Computed values

We ran SevenNet-0 (machine-learned potential) on Hf<sub>5</sub>TaN<sub>6</sub> (#38) ((001)-plane biaxial strain: +1.6%) and found that its mean atomic volume is 12 Å^3/atom.
We ran PBE+D3(BJ) on MoSeTe (#187) ((0001)-plane biaxial strain: -2.25%) and found that its mean atomic volume is 21 Å^3/atom.
When AgAl (Pmmn) (-1.2% biaxial strain in the (010) plane) is calculated with RPBE, the mean atomic volume is 17 Å^3/atom. Experiment gives unstrained AgAl (R-3m) a volume of 17.18 Å³/atom (diffraction).
We ran DFT (LDA) on Ca<sub>3</sub>NSb (#221) and found that its mean atomic volume is 21 Å^3/atom. Measurements on it find a volume of 22.87 Å³/atom (diffraction).
When magnesium thioaluminate (MgAl<sub>2</sub>S<sub>4</sub>) (#227) ((001)-plane biaxial strain: +1%) is calculated with DFT (PBEsol), the mean atomic volume is 19 Å^3/atom. In the lab, unstrained MgAl2S4 (Pnma) shows a volume of 19.10 Å³/atom (diffraction).
When ordered MgS<sub>0.4</sub>Se<sub>0.6</sub> (#119) is calculated with PET-OMat-S (machine-learned potential), the mean atomic volume is 25 Å^3/atom.
When ordered Si<sub>1.5</sub>Ge<sub>0.5</sub>C (#25) ((010)-plane biaxial strain: -0.8%) is calculated with PET-OMat-S (machine-learned potential), the mean atomic volume is 13 Å^3/atom.
We ran PET-MAD-S 1.6 (machine-learned potential) on ordered In<sub>0.75</sub>Al<sub>0.25</sub>As (#38) and found that its mean atomic volume is 27 Å^3/atom.
When Hf9MoCr3Mn (P63/mmc) is calculated with DFT (PBE), the mean atomic volume is 19 Å^3/atom.
We ran PET-OMAD-S (machine-learned potential) on ordered Sn<sub>0.125</sub>Si<sub>0.875</sub>C (#160) ((0001)-plane biaxial strain: +1%) and found that its mean atomic volume is 11 Å^3/atom.
We ran DFT (LDA) on InNbO4 (Cmmm) and found that its mean atomic volume is 12 Å^3/atom. As measured, InNbO4 (P2/c) has a volume of 11.96 Å³/atom (diffraction).
We ran MACE-MPA-0 (machine-learned potential) on BaSrCrBiSe<sub>6</sub> (#216) and found that its mean atomic volume is 29 Å^3/atom.